First-principles data

| compound | space group | case | method | remark | result | experiment |
|---|---|---|---|---|---|---|
| BeAs2 | I4122 | - | r²SCAN | - | bulk modulus B 61 GPa | - |
| CaNaO6TaTi | Pc, No. 7 | - | r2SCANh | - | static relative permittivity 146.1 | - |
| Hf3N | P6322, No. 182 | - | Ziman's formula (on r2SCAN's electron-phonon coupling, with PBEsol's spin-orbit correction) | - | (1/ρ)(dρ/dT) of the phonon-limited resistivity at 300 K in r2SCAN with any SOC correction 0.366 % per K | - |
| GaHgSbTe | R3m, No. 160 | gap: HSE06, wavelength: 365, period: 100, width: 30, height: 150 | an index that was given by hand | with an index that was given by hand | wire grid polarizer contrast ratio at 365 nm 28.5 dB; optical constant n of the film at a wavelength of 365 nm 3.47; film extinction coefficient at 365 nm 1.63 | - |
| (010) B2NiW2 surface | Immm, No. 71 | NSP calculation | r²SCAN | - | surface energy per unit area 3.28 J m⁻² | - |
| (331) Mn3Ta surface | Fm-3m, No. 225 | - | r²SCAN | - | work function φ 4.04 eV | - |
| Hf3SiN2 | P63/mmc | - | r²SCAN | - | total magnetic moment per atom 0.00 μB/atom | - |
| Cr4CuGaTe8 | F-43m, No. 216 | - | r²SCAN | - | bulk modulus B 57 GPa | - |
| CuNi2Si4 | R-3m, No. 166 | - | Meep, on r2SCAN | - | wire grid polarizer contrast ratio at 193 nm 20.6 dB; wire-grid polarizer transmittance at 193 nm 34 % | - |
| CsSe2Te4 | P1, No. 1 | - | derived from AMSET without the carriers' screening of phonons (r2SCAN's bands fitted to HSE06's, with spin-orbit coupling), and from the phonons' Boltzmann equation (r2SCAN+rVV10) | - | maximum p-type thermoelectric figure of merit at 600 K (κL scaled from 300 K) 0.375 | - |
| PrTc4Si2 | Cmmm | - | r²SCAN | - | width of the hyperbolic energy window 0.00 eV; chroma in the L*a*b* color space 5; L* value 77; a* (CIE 1976 L*a*b*) 1; b* value -4; plasma energy (minimum over polarisation directions) 1.93 eV | - |
| Be2Co7Tb3 | R-3m, No. 166 | - | r²SCAN | 4f moments left out | maximum magnetic moment on an individual atom 1.62 μ_B; saturation magnetic polarisation Js 0.00 T; spin polarization ratio at the Fermi energy (absolute value) 0.00 %; ferromagnetic stabilization energy relative to the lowest competing magnetic order -5 meV per magnetic atom | - |
| B4CaRh6 | P6/mmm, No. 191 | - | r2SCAN, quasi-harmonic to first order | - | direction-averaged linear expansion coefficient αL(300 K) computed with the r2SCAN functional 7.4 ×10⁻⁶ K⁻¹; average linear thermal expansion coefficient from 300 to 1000 K calculated with r2SCAN 8.65 ×10⁻⁶ K⁻¹; r2SCAN Grüneisen parameter γ at 300 K 1.69; (∂P/∂T)_V at 300 K (r2SCAN) 4.26 MPa/K | - |
| Ruddlesden-Popper Ca3O7Ti2 | - | - | HSEsol | - | total magnetic moment per atom 0.00 μB/atom | - |
| Ca2N2Zn | I4/mmm, No. 139 | - | r²SCAN | - | shear modulus of elasticity 49 GPa; Young's modulus 124 GPa | - |
| In2Te2S | Cc | - | r²SCAN | - | bulk modulus B 19 GPa | - |
| stannite Cu2ZnGeS4 | I-42m | - | strained cells' stresses (r2SCAN+rVV10) | - | P-wave modulus (AMSET input) 135 GPa | - |
| Cu3NiO6 | Cmmm, No. 65 | - | r²SCAN | - | heat of formation -0.64 eV per atom | - |
| In3Pd2 | P-3m1, No. 164 | - | phonons alone in r2SCAN, at 300 K | - | electron mean free path λ at 300 K (r2SCAN) 17.6 nm | - |
| BaIn2Te4 | Cccm, No. 66 | - | Boltzmann equation in r2SCAN+rVV10 | - | ratio of coherence conductivity κc to total lattice thermal conductivity κL at 300 K (BTE with the r2SCAN functional) 4.79 %; lattice thermal conductivity anisotropy ratio κ_max/κ_min at 300 K (BTE, r2SCAN) 1.74; lattice thermal conductivity along the least conductive direction at 300 K (BTE, r2SCAN) 1.15 W/m-K; average phonon linewidth-to-frequency ratio at 300 K from the Boltzmann transport equation with r2SCAN 1.68 %; direction-averaged lattice contribution to the thermal conductivity at 300 K from Boltzmann transport theory at the r2SCAN level 1.46 W/m-K | - |
| In2SeSn | I-42d, No. 122 | - | Boltzmann equation in r2SCAN+rVV10 | - | ratio of coherence conductivity κc to total lattice thermal conductivity κL at 300 K (BTE with the r2SCAN functional) 2.82 %; average phonon linewidth-to-frequency ratio at 300 K from the Boltzmann transport equation with r2SCAN 2.09 % | - |
| SrAuO2 | C2/m | temperature: 300, carriers: electrons, doping: 19 | r²SCAN | - | ratio of the maximum n-type power factor along the best axis to the worst-axis power factor at the same carrier concentration (AMSET, 300 K) 5.7; peak dimensionless figure of merit for electron carriers at 300 K with an assumed phonon thermal conductivity κph 0.26; electron deformation potential 1.1 eV; ε∞ used in AMSET 5.8; zero-frequency dielectric constant ε(0) given to AMSET 13.9; effective phonon energy for polar optical scattering 28 meV | - |
| scheelite SrWO4 | I41/a | - | HSE06 | - | computed minimum direct band gap 6.07 eV; computed fundamental gap including spin–orbit effects 6.03 eV | - |
| FeVMoO7 | P-1 | - | r2SCAN+U+rVV10 | - | total magnetic moment per atom 0.00 μB/atom | - |
| Na4GaAl2Si3O12Br | Cc | (111) surface | r²SCAN | - | surface energy per unit area 1.05 J m⁻² | - |
| (0001) C4OZr5 surface | R-3m, No. 166 | - | r²SCAN | - | surface energy per unit area 1.16 J m⁻² | - |
| (110) defect chalcopyrite HgIn2Se4 surface | - | - | r2SCAN+rVV10 | may be polar | surface energy per unit area 0.59 J m⁻² | - |
| Cu4Se4Ti | I-42m, No. 121 | - | r2SCAN+rVV10 | - | density 5.88 g/cm³; formation energy ΔEcp relative to the most competing phases -8 meV atom⁻¹; atomization energy per atom 4.15 eV per atom | - |
| orthorhombic BiO4Ta | - | - | r²SCAN | - | electron band mass 1.17 m₀ | - |
| MgO6Sb2 | P42/mnm, No. 136 | - | r²SCAN | - | atomic volume 11.2 A^3/atom | volume 10.97 Å³/atom (diffraction) |
| CsPt2Te3 | R-3m | - | r2SCAN+rVV10 | - | shear modulus of elasticity 15 GPa; Young's modulus 38 GPa | - |
| B6CaTa2 | Immm, No. 71 | - | r²SCAN | - | density 7.78 g/cm³; formation energy ΔEcp relative to the most competing phases 136 meV atom⁻¹; atomization energy per atom 6.64 eV per atom; electronic DOS g(EF) 0.17 per eV per atom | - |